Calculated properties

## scandium indium gallium nitride ScIn2GaN4 (Pmm2, #25)
HSE06 results
lattice parameter along the a axis: 3.178 Å
unit-cell parameter b: 4.541 Å
length of lattice vector c: 6.351 Å
D_calc: 7.254 g/cm3
avg. NN distance r_NN: 2.197 Å

## B2NP (Pmn21, #31), +1.8% shear strain between [100] and [010]
r2SCAN results
ΔE vs. the undeformed cell: 1.858 meV/atom
shear component of the stress tensor: 3.816 GPa

## sodium barium arsenide NaBaAs (P4/nmm, #129)
PBEsol results
bulk elastic modulus: 32 GPa

## ICl3 (iodine(III) chloride) (P-1, #2), at 2 GPa
r2SCAN+D4 results
atomic volume: 26.7 Å³ per atom
lab value: ICl3 (P-1) at ambient pressure: volume = 30.47 Å³/atom (diffraction)